## orthorhombic V2HfTa2C5 (Immm), +1.6% biaxial strain in the (010) plane, other dimensions held
PET-OMat-S (machine-learned potential) results
energy relative to the unstrained cell: 11.18 meV/atom
mean in-plane stress, positive in tension: 9.976 GPa

## tetragonal InAlP2 (P-4m2), +0.5% biaxial strain in the (001) plane
DFT-PBE results
remark: without LO-TO splitting
top optical phonon: 395 cm-1

## cubic Nb3Sn (niobium-tin) (Pm-3m), -1.5% biaxial strain in the (111) plane
DFT-r2SCAN results
lattice constant a: 4.188 Å
density: 8.989 g/cm³
mean distance to the nearest neighbour: 2.933 Å
shortest distance from Nb to its first shell of neighbours: 2.933 Å
longest distance from Nb to its first shell of neighbours: 2.989 Å
strain normal to the (111) plane: 1.285 %
experiment: unstrained Nb3Sn (Cr3Si type, Pm-3n): density = 8.95 g/cm³

## CrPSe4, ultrathin sheet, +6% biaxial strain in its plane
DFT (LDA) results
theoretical band gap: 0.2 eV

## trigonal AlLuO3 (P3m1)
DFT-PBE results
volume: 12 Å³/atom

## antiperovskite Sc3BPb, +1.5% shear strain between [110] and [001]
PW91 results
density of states within about 0.2 eV of the Fermi level: 0.272 states/eV per atom

## TaSbCl (P3m1)
PBE+D3(BJ) results
lattice constant a: 3.150 Å
lattice constant c: 7.494 Å
density: 8.720 g/cm³
mean distance to the nearest neighbour: 2.670 Å

## CaCu5-type YCo5
DFT-PBEsol results
density of states within about 0.2 eV of the Fermi level: 1.504 states/eV per atom
spin polarisation near the Fermi level: -79.05 %
largest spin moment on one atom: 1.569 μB
experiment: ordered moment = 1.77 μB (for Co, polarized neutron diffraction)

## rhombohedral Cd2Zn3O5 (R3m), +1.5% biaxial strain in the (10-10) plane
CHGNet 0.3.0+D3(BJ) (machine-learned potential) results
energy relative to the unstrained cell: 2.486 meV/atom
mean in-plane stress, positive in tension: 1.972 GPa

## fcc platinum
SevenNet-l3i5 (machine-learned potential) results
shear modulus (Hill average): 56.77 GPa
Young's modulus (Hill average): 158.2 GPa
elastic constant C11: 295.2 GPa
elastic constant C12: 224.1 GPa
elastic constant C44: 77.66 GPa
Poisson's ratio (Hill average): 0.394
experiment: shear modulus = 61 GPa (polycrystal, 291 K, pure, cast), Young's modulus = 167 GPa (293 K), C11 = 346.7 GPa (single crystal, 300 K), C12 = 251 GPa (cubic, single crystal, 298 K), C44 = 76.5 GPa (fcc), Poisson's ratio = 0.377 (293 K)

## BaPbPBr (Pmm2)
DFT-HSE06 results
theoretical smallest direct gap: 1.633 eV

## monoclinic Sc5Al2P7 (C2/m), +1% biaxial strain in the (010) plane
DFT-r2SCAN results
longest distance from P to its first shell of neighbours: 2.719 Å
strain normal to the (010) plane: -0.429 %

## rock-salt AgBr (Fm-3m), +1% biaxial strain in the (111) plane, other dimensions held
DFT-PBEsol results
mean electron mass: 0.18 m_e
experiment: unstrained AgBr (Fm-3m): electron mass = 0.287 m_e (polaron)

## fluorite-type platinum dialuminide (Fm-3m)
RPBE results
volume: 18 Å³/atom
experiment: volume = 17.20 Å³/atom (diffraction)

## rock-salt ZrN (Fm-3m)
DFT-PBE results
remark: without LO-TO splitting
top optical phonon: 478 cm-1

## rhombohedral TiHfCN (R3m)
PET-OMAD-S (machine-learned potential) results
volume: 11 Å³/atom

## orthorhombic RbMnF5 (Pmc21)
PBE+U results
net moment: 0.4 μB/atom

## rhombohedral InGa4P4Sb (R3m), +1% uniaxial strain along [0001], other dimensions held
DFT-r2SCAN results
theoretical band gap: 0.0 eV

## rhombohedral Cd3Ga2O6 (R3m), +3% uniaxial strain along [11-20]
DFT-PBEsol results
lattice constant a: 3.302 Å
lattice constant c: 45.28 Å
density: 6.511 g/cm³
mean distance to the nearest neighbour: 2.041 Å
shortest distance from O to its first shell of neighbours: 1.917 Å
longest distance from O to its first shell of neighbours: 2.206 Å

## tetragonal BaSrTi2O6 (BST50) (P4/mmm), +1.6% uniaxial strain along [001]
DFT-PBE results
volume: 13 Å³/atom

## ErMo2Fe10 (Immm)
DFT-PBE results
volume: 13 Å³/atom

## ferroelectric sodium nitrite, -3.6% biaxial strain in the (100) plane, other dimensions held
DFT-PBEsol results
mean distance to the nearest neighbour: 1.549 Å
shortest distance from O to its first shell of neighbours: 1.265 Å
longest distance from O to its first shell of neighbours: 1.265 Å

## FePtNi2 (Pmmm), +1.2% biaxial strain in the (001) plane
DFT (LDA) results
net moment: 1.0 μB/atom

## CdI2-type tin diselenide
HSE06@PBE results
theoretical smallest direct gap: 1.463 eV
experiment: smallest direct gap = 1.62 eV (CdI2 type, single crystal, 300 K, forbidden direct transitions, optical absorption edge)

## cubic perovskite barium metaplumbate
DFT-PBEsol results
volume: 16 Å³/atom
experiment: BaPbO3 (C2/m): volume = 15.47 Å³/atom (diffraction)

## monoclinic SiGe5N8 (Pm)
DFT (LDA) results
energy of formation: -0.6 eV/atom

## rhombohedral InGa2AlSb4 (R3m)
DFT-PBEsol results
shear modulus (Hill average): 26.43 GPa
Young's modulus (Hill average): 67.25 GPa
elastic constant C11: 87.46 GPa
elastic constant C12: 31.50 GPa
elastic constant C13: 27.08 GPa
elastic constant C33: 96.42 GPa

## hexagonal MoWS4 (P-6m2)
PBE+D3(BJ) results
lattice constant a: 3.151 Å
lattice constant c: 12.10 Å
density: 6.513 g/cm³
mean distance to the nearest neighbour: 2.403 Å

## wurtzite SiGe, +3% biaxial strain in the (0001) plane, other dimensions held
GFN1-xTB (tight binding) results
remark: without LO-TO splitting
top optical phonon: 302 cm-1
experiment: Si0.5Ge0.5 (diamond-type random alloy, Fd-3m): highest zone-centre phonon = 490 cm⁻¹ (film, 300 K, Raman scattering)

## wurtzite magnesium telluride (P63mc)
GW (G0W0 from PBE) results
theoretical band gap: 3.6 eV
experiment: band gap = 3.49 eV (β, wurtzite, direct)

## rhombohedral Co2Ni2Al3 (R-3m), +1.2% biaxial strain in the (0001) plane
DFT-PBEsol results
density of states within about 0.2 eV of the Fermi level: 1.032 states/eV per atom
spin polarisation near the Fermi level: -48.00 %
largest spin moment on one atom: 1.385 μB
energy relative to the unstrained cell: 2.527 meV/atom
mean in-plane stress, positive in tension: 3.287 GPa

## trigonal GeSi2 (P-3m1), +2% biaxial strain in the (0001) plane
SevenNet-0 (machine-learned potential) results
volume: 22 Å³/atom